| crystal | observed | functional | atomic volume [A^3/atom] |
|---|---|---|---|
| cubic perovskite PbSnO3 | PbSnO3 (Fd-3m): volume = 15.39 Å³/atom (diffraction) | SCAN | 13.5 |